At the TASK level, a two-dimensional crystal of In2SSeTe [Cm] (3-layer stack) shows a density of states within about 0.2 eV of the Fermi level of 0.053 states/eV per atom.
At the AM05 level, a substitutional Co impurity at the Mg site in MgCN2 [R-3m] (substituted fraction x = 1/16) shows a net spin moment of the cell of 3 μB and a largest spin moment on one atom of 2.438 μB.
According to HSE06, TaTi4Pt3 [Cmmm] has a density of states within about 0.4 eV of the Fermi level of 0.696 states/eV per atom.
At the PBEsol level, Ga substituting for Si (site 5 of 5) in CaSi2O5 [P-1] (1 in 8) shows a net spin moment of the cell of 0.989 μB and a largest spin moment on one atom of 0.286 μB.
According to HSE06, the (100) facet of SrAg3Ga2 [C2/m] (14.8 Å slab) has a computed band gap of 0.00 eV.
At the HSE06 level, a substitutional Fe impurity at the Rh site in WRh3 [P63/mmc] (substituted fraction x = 1/18) (remark: doubtful: the cells may be in different spin or electronic states, so their differences needn't come from the stated change) shows a substitution energy of 0.46 eV.
At the optB86b-vdW level, a substitutional Ni impurity at the Pd site in Pd2B [Pnnm] (25% Ni substitution) shows a density of states within about 0.4 eV of the Fermi level of 0.301 states/eV per atom.
According to r2SCAN, Zr substituting for Ag in hcp Ag [P63/mmc] (1 in 36) (remark: doubtful) has a substitution energy of 0.47 eV.
According to rMS-RPBEl, the (001) surface of Li2TeS3 [P21/c] (11.5 Å film) has an electron affinity of 4.23 eV.
According to PBEsol+D3(BJ), a neutral S vacancy (next to 1 Hg and 3 Zn) in CdHg2ZnS4 [R3m] (32 atoms per supercell) has a computed widest gap near the Fermi level of 0.768 eV and a computed gap between filled and empty levels of 0.768 eV.
According to PBEsol, a neutral Ga vacancy (8-fold site) in InGa2Sn [P4/nmm] (32-atom cell) (remark: doubtful) has a density of states within about 0.4 eV of the Fermi level of 0.521 states/eV per atom.
According to r2SCAN+D4, the (100) facet of FrAuSe [Cmcm] (10.9 Å slab) has an electron affinity of 2.14 eV.
According to r2SCAN, the (100) facet of Sr2TiO3F2 [P4/nmm] (5.6 Å slab) has an electron affinity of 2.33 eV.
According to r2SCAN, the (100) facet of Y3Ir [Pnma] (3.6 Å slab) has a mean distance to the nearest neighbour of 2.653 Å, a distance between the film's outermost nuclei of 3.499 Å and a shortest distance between two atoms of 2.493 Å.
At the HSE06 level, the (11-20) surface of K6AsBi [P-6m2] (14.9 Å film) shows a computed smallest direct gap of 0.280 eV.
At the SG4 level, a neutral C interstitial in Ag5Al4 [I4/mmm] (27 atoms per supercell) shows a density of states within about 0.4 eV of the Fermi level of 0.326 states/eV per atom.
At the PBEsol level, the (100) facet of Fe5Ga [C2/m] (10.4 Å slab) shows a computed band gap of 0.00 eV.
According to LDA, the (001) surface of NaCdAs [Pnma] (4.0 Å film) has an ionization energy of 3.36 eV.
At the HSE06 level, the (100) facet of Ag2ZnIn [I4/mmm] (6.2 Å slab) (remark: doubtful: it includes the strain energy of another functional's geometry) shows a surface energy of 0.78 J/m2.
At the rSCAN level, a neutral Al vacancy (next to 8 Al, 2 Nb and 2 W) in NbWAl6 [C2/m] (24 atoms per supercell) shows a density of states within about 0.4 eV of the Fermi level of 0.167 states/eV per atom.
According to PBEsol, neutral Al on the Rh site (site 4 of 5) in Rh14CuAl [P4/mmm] (32 atoms per supercell) has a density of states within about 0.4 eV of the Fermi level of 1.208 states/eV per atom.
According to optPBE-vdW, CaAu2GaAl [P4/nmm] has a computed band gap of 0.00 eV.
At the PBEsol level, CoFePtNi [P2/m] shows a net moment of 1.38 μB/atom. Experiment gives CoFePtNi (alloy, Fm-3m) a saturation moment per atom of 1.452 μB (50 K, isothermal magnetization).
According to PBEsol+U, Cu substituting for V in Zn3V2O8 [Cmce] (1 in 4) has a net spin moment of the cell of 4 μB and a largest spin moment on one atom of 0.880 μB.
According to LDA, a neutral Y vacancy in LaYInGa [P4mm] (32 atoms per supercell) has a density of states within about 0.4 eV of the Fermi level of 0.668 states/eV per atom.
According to r2SCAN, the (110) facet of TiRuPtAl [P4mm] (8.9 Å slab) has a work function of 4.59 eV.
At the HSE12s level, In3GaAl2As5P [Cm] (remark: doubtful: it includes the strain energy of another functional's geometry) shows an energy of mixing from In3GaAl2As6 and In3GaAl2P6 in the Cm structure of -0.331 meV/atom.
At the r2SCAN+rVV10 level, the (110) facet of Sc3CoIn2 [P4/mmm] (6.7 Å slab) shows a work function of 4.04 eV.
At the PBEsol level, the (11-20) surface of Mo2CSi [P-6m2] (4.4 Å film) shows a surface energy of 2.73 J/m2.
According to HISS, the (001) facet of CoNi2Al2 [I4/mmm] (7.2 Å slab) has a work function of 4.82 eV.
According to PBEsol, BeCN2 [I-4m2] (remark: doubtful) has a hole mass (harmonic mean over directions) of 0.748 m_e.
According to PBEsol+SOC, a substitutional Sb impurity at the Zn site in La2ZnCrO6 [R-3] (substituted fraction x = 1/4) has a net spin moment of the cell of 10.99 μB, a largest spin moment on one atom of 2.491 μB and a largest orbital moment on one atom, in size of 0.044 μB.